DFT results

Zr6CN2 (P-31m), (10-10) surface, slab thickness = 9.8 Å by HSE06 => density of states within about 0.2 eV of the Fermi energy 0.683 states/eV per atom
Am2AsP (P4/mmm) by PBEsol+SOC => total magnetic moment per atom 2.82 μB/atom
CdHg3BeSTe4 (Pm) by r2SCAN => crystal density 6.813 g/cc, mean nearest-neighbour distance 2.633 Å, cell length b 4.434 Å, Cd–neighbour distance averaged over the 4 closest atoms 2.758 Å, Hg–neighbour distance averaged over the 4 closest atoms 2.757 Å
clinopyroxene MnGeO3, bismuth substitutional on germanium, 1 out of 8 by PBEsol (remark: not the ground state) => total magnetic moment per cell 39 μB, maximum spin magnetic moment on a single atom 4.228 μB
La5Pd5Zn2 (C2/m), neutral zinc vacancy, 36-atom supercell, elemental reference states by PBEsol => ΔEf 0.78 eV
Fe2PdNi2 (P4/mbm), (100) surface, slab thickness = 10.1 Å by PBEsol => total magnetic moment per atom 1.50 μB/atom
Ba2IrO6 (Fm-3m), (110) surface, slab thickness = 11.4 Å by LDA => work function Φ 5.59 eV
Ba4TeSI2 (Cmmm) by r2SCAN => a-axis lattice constant 9.683 Å, cell length b 13.67 Å, lattice parameter c 4.819 Å, crystal density 5.011 g/cc, mean nearest-neighbour distance 3.341 Å, S–neighbour distance averaged over the 6 closest atoms 3.271 Å
Sr2CrN3 (P-1) by HSE06 => a-axis lattice constant 5.722 Å, cell length b 5.937 Å, lattice parameter c 6.624 Å, crystal density 4.825 g/cc, mean nearest-neighbour distance 2.029 Å, shortest interatomic distance 1.681 Å; vs experiment: a = 5.718, b = 5.954, c = 6.659 Å (single crystal, 173 K, single-crystal X-ray diffraction, on the paper's own axes)
Zn3Hg4STe6 (Cm) by HSE06 => Zn–neighbour distance averaged over the 4 closest atoms 2.638 Å
AgZn2BO4 (I-42m), (100) surface, slab thickness = 7.1 Å by r2SCAN => ionization potential 6.66 eV
Co2Al3 (R-3m) by MACE-MPA-0 (machine-learned potential) => bulk modulus 129 GPa
Hf3Zr2Ti2N7 (C2/m), iron substitutional on titanium, with 25% iron by HSE06 => density of states within about 0.4 eV of the Fermi energy 0.246 states/eV per atom, spin polarisation near the Fermi level -3.49 %, total magnetic moment per cell 4.049 μB, maximum spin magnetic moment on a single atom 3.430 μB
ScTaS4 (P2/m) by LDA (remark: doubtful: it includes the strain energy of another functional's geometry) => enthalpy of formation -1.45 eV atom⁻¹
Ta3CrAl2C2 (P3m1), neutral Ta-on-Cr antisite, 32-atom cell, from the pure elements by SevenNet-0 (machine-learned potential) => ΔEf -0.29 eV
BaSr2Mg2In2 (R-3m), (11-20) surface, slab thickness = 13.0 Å by HSE06 => work function Φ 3.15 eV
θ-TaN (P-6m2), Rh substituting for Ta, 1 in 18 by r2SCAN => a-axis lattice constant 2.939 Å, lattice parameter c 2.883 Å, average distance from the dopant site to its 6 nearest neighbors 2.373 Å, relative change in volume per atom 0.147 %
monoclinic Cu2SnS3, nickel substitutional on copper (site 2 of 2), 1 out of 12 by r2SCAN0 => calculated largest Eg near the Fermi energy 1.624 eV, calculated energy separation between the highest filled and lowest empty states 1.624 eV, total magnetic moment per cell 1 μB, maximum spin magnetic moment on a single atom 0.978 μB
RbNa2Bi (Pmmn) by r2SCAN (remark: doubtful: the gap is so narrow that the bands may be inverted) => me* 0.07 m_e
AgCu2Al4 (R-3m), (0001) surface, slab thickness = 15.3 Å by r2SCAN => work function Φ 3.97 eV
Ca5MgS6 (C2/m), indium substitutional on calcium (site 1 of 3), with 5% indium by r2SCAN => total magnetic moment per cell 1 μB, maximum spin magnetic moment on a single atom 0.348 μB
TiAu2Al (P4/mmm), (110) surface, 8.6 Å film by r2SCAN+rVV10 => work function Φ 4.45 eV
Y8SnSb3Te4 (R-3m), neutral Sb vacancy, 32-atom cell by r2SCAN => mean outward relaxation of the nearest neighbours around the defect -0.030 Å, maximum atomic displacement in the host lattice 0.069 Å
rhombohedral EuOF by BEEF-vdW => density of states within about 0.2 eV of the Fermi energy 1.236 states/eV per atom, spin polarisation near the Fermi level 100 %, maximum spin magnetic moment on a single atom 6.043 μB
SnCoGe (F-43m), (110) surface, slab thickness = 14.5 Å by LDA (remark: doubtful: it includes the strain energy of another functional's geometry) => surface energy γ 1.24 J/m²
TiPtAu (I4mm) by PET-MAD-S 1.6 (machine-learned potential) => volume per atom 16.3 Å^3/atom
Fe3Co4 (I4/mmm) by PBEsol => volume per atom 10.9 Å^3/atom
Pt4Ag (C2/m), (001) surface, slab thickness = 12.0 Å by TASK => density of states within about 0.2 eV of the Fermi energy 1.284 states/eV per atom
Hf3Zr5N8 (P-1), carbon substitutional on nitrogen (site 2 of 4), 1 out of 16 by SevenNet-0 (machine-learned potential) => ΔE_sub 1.29 eV
URh2Ge2 (P4/nmm), (100) surface, 6.2 Å film by rVV10 (remark: not the ground state; doubtful: the cell's symmetry or starting geometry may have kept it from a lower structure) => maximum spin magnetic moment on a single atom 2.244 μB
Sc3NiAl3Si2, (10-10) film, about 11 Å thick (on the ordered crystal's own axes), with Ti for the outermost Sc by HSE06 => density of states within about 0.2 eV of the Fermi energy 0.371 states/eV per atom
Ge9C (Cm), (010) surface, slab thickness = 5.8 Å by r2SCAN => surface energy γ 1.05 J/m²